{"formula": "Na2CoF2Cl2", "sg": "#12", "case": "parallel spin configuration", "xc": "HSE06 hybrid DFT", "largest spin moment on one atom [μB]": 2.708}
{"formula": "Ti2WAl3", "sg": "Cmmm", "xc": "optB88-vdW", "density of states within about 0.2 eV of the Fermi level [states/eV per atom]": 0.680}
{"formula": "NbMoAgAl5", "sg": "Pmm2", "xc": "r2SCAN meta-GGA", "computed band gap [eV]": 0.00}
{"formula": "ordered In0.5Al0.5Se", "sg": "#15", "xc": "r2SCAN meta-GGA", "volume [Å³/atom]": 27.3}
{"formula": "monoclinic benzene (C6H6)", "sg": "#14", "xc": "mTASK", "computed smallest direct gap [eV]": 5.857}
{"formula": "SiGe2P4", "sg": "#11", "xc": "PET-OMat-S (machine-learned potential)", "energy of formation [eV/atom]": 0.18}
{"formula": "RhCo3", "sg": "#187", "case": "uniaxial [0001] strain of -1%", "xc": "CHGNet 0.3.0 (machine-learned potential)", "volume [Å³/atom]": 11.9}
{"formula": "Fe2AlB2 MAB phase", "case": "[100]–[001] shear strain: +5.4%", "xc": "TASK", "net moment [μB/atom]": 0.62, "experiment": "unstrained Fe2AlB2 (orthorhombic Fe2AlB2 type, Cmmm): saturation moment per atom 0.5 μB (powder, SQUID magnetometry)"}